Computed values

[vdW-DF3-opt1] orthorhombic Sc2AgGa3 in Pmm2, at 16 gigapascals: DOS within ~0.2 eV of EF = 0.539 states/eV per atom
[DFT (LDA)] rhombohedral Zr2GeC in R-3m: ΔEf = -0.87 eV/atom
[DFT-HSE06] monoclinic Ag2AlGaSe2Te2 in C2: lowest Γ-point phonon frequency excluding acoustic modes (imaginary reported as negative) = 28.18 cm-1
[DFT-HSE06] IrCu in P4mm: DOS within ~0.2 eV of EF = 0.613 states/eV per atom
[DFT-r2SCAN] rhombohedral caesium dichlorobromide in R-3m: computed Eg (direct) = 2.922 eV
[PET-OMAD-S (machine-learned potential)] tetragonal BeCu2SiS4 in I-42m: bulk modulus K = 93 GPa
[MS0] monoclinic lead zirconium oxide in Cm: volume = 14.6 Å3/atom [experiment: PbZrO3 (Pbam): volume = 14.25 Å³/atom (300 K, diffraction)]
[DFT-HSE06] monoclinic barium metaniobate in C2/m, uniaxial strain ∥ [001]: -1.6%: computed Eg = 5.03 eV [experiment: unstrained BaNb2O6 (C2221): band gap = 3.84 eV (powder, diffuse reflectance)]
[MACE-MPA-0 (machine-learned potential)] tetragonal YTa2Ni2 in I4/mmm (remark: without LO-TO splitting): highest phonon wavenumber at q = 0 (without LO–TO splitting) = 185 cm-1
[DFT-PBEsol] LuScO2S in P4mm: refractive index difference ne − no = -0.036
[DFT (LDA)] tetragonal CdSb2 in I4122: volume = 30.0 Å3/atom
[TM] orthorhombic Ti2GeSi2 in Immm: volume = 15.1 Å3/atom
[DFT-PBEsol] SrLa2Ga3 in P4/mmm: DOS within ~0.2 eV of EF = 0.717 states/eV per atom, isotropic shear modulus μ (Hill approximation) = 25.99 GPa, VRH-averaged elastic modulus E = 65.97 GPa, elastic stiffness constant C11 = 67.84 GPa, elastic stiffness constant C12 = 34.89 GPa, elastic stiffness constant C13 = 39.04 GPa
[DFT-PBEsol] trigonal Sc2MnRu2Sn in P-3m1: volume = 16.1 Å3/atom
[DFT-PBEsol] Sc3In3Sn2GeAl3 in P-1: volume = 20.2 Å3/atom
[PET-OMat-S (machine-learned potential)] SrV2O6 in C2/m (remark: without LO-TO splitting): highest phonon wavenumber at q = 0 (without LO–TO splitting) = 958 cm-1
[PET-OMat-S (machine-learned potential)] orthorhombic TaRuIrCo in Pmmm: bulk modulus K = 265 GPa
[DFT-HSE06] tetragonal YScSn in P4/nmm: ΔEf = -0.79 eV/atom
[DFT-r2SCAN] orthorhombic TiTa3Si2 in Fmm2: longest Ti–X distance (X = first-shell neighbor) = 3.295 Å
[DFT-PBEsol] orthorhombic Sc3NiCu2 in Cmmm: volume = 16.1 Å3/atom
[PET-OMAD-S (machine-learned potential)] tetragonal RbNa2BN2 in I4/mmm: ΔEf = -0.54 eV/atom
[DFT-PBEsol] Ti2GaO in R3m: volume = 12.5 Å3/atom
[DFT-PBEsol] tetragonal BiCuSeO in P4/nmm, at 6 gigapascals: volume change = -5.815 %
[vdW-DF-cx] orthorhombic Hg2Mg2STe2Se in Amm2, constrained to the Cd2Mg2STe2Se lattice: computed Eg = 0.56 eV